DFT results

Calculations on tetragonal ordered Cd0.5Zn0.5Sb2 [P41] with r2SCAN+rVV10 yield a bulk modulus of 43 GPa.
With HSE06 hybrid DFT, we obtain for cubic ordered MgSe0.75S0.25 [P-43m] a computed band gap of 3.72 eV.
Calculations on rhombohedral BC2N [R3m] with G0W0@r2SCAN yield a computed least direct gap by G0W0 with spin-orbit coupling of 7.80 eV and a computed excess of the least direct gap over the band gap by G0W0 with spin-orbit coupling of 2.20 eV.
With r2SCAN+U, we obtain for orthorhombic Cr5O12 [Pbcn] a computed band gap of 1.89 eV.
With r2SCAN meta-GGA, we obtain for monoclinic PtGa2O5 [C2/m] (temperature: 300) a lattice thermal conductivity in its best direction at 300 K by the Boltzmann equation in r2SCAN of 32.12 W/(m K), a mean lattice thermal conductivity with one isotope of each element at 300 K by the Boltzmann equation in r2SCAN of 18.07 W/(m K), a share of the heat-carrying phonons' scattering that is by four-phonon collisions at 300 K by the Boltzmann equation in r2SCAN of 5.0 %, a free path beyond which half of the heat is carried at 300 K by the Boltzmann equation in r2SCAN of 60.7 nm, a lattice thermal conductivity along a at 300 K by the Boltzmann equation in r2SCAN of 6.76 W/(m K) and a lattice thermal conductivity along b at 300 K by the Boltzmann equation in r2SCAN of 32.12 W/(m K).
Calculations on trigonal ordered In0.25Ga0.75Se [P3m1] (carriers: holes) with full matrix elements in PBEsol, on HSE06's bands yield a hole mobility from full matrix elements of 99 cm²/(V s).
With DFT (PBEsol), we obtain for tetragonal ScTi2Os3 [P4/mmm] an energy of formation of -0.58 eV/atom.
Calculations on rock-salt lead monotelluride with HSE06+D3 yield a volume of 32.6 Å³/atom. Measurements on it find a volume of 33.60 Å³/atom (diffraction).
Calculations on PdO2 [P-3m1] (carriers: holes) with PBEsol, with HSE06's band energies yield an acoustic phonons' share of the holes' resistance, to the nearest 5% of 35 % and a holes' density-of-states mass on HSE06's bands of 9.77 mₑ.
Calculations on NiPdO3 [R-3] with HSE06 hybrid DFT yield a computed band gap of 2.64 eV.
Calculations on cubic Ta3Bi [Pm-3n] with r2SCAN+rVV10 yield a volume of 18.9 Å³/atom.
Calculations on orthorhombic InGeSiP [Pmn21] with r2SCAN+rVV10 yield a volume of 23.1 Å³/atom.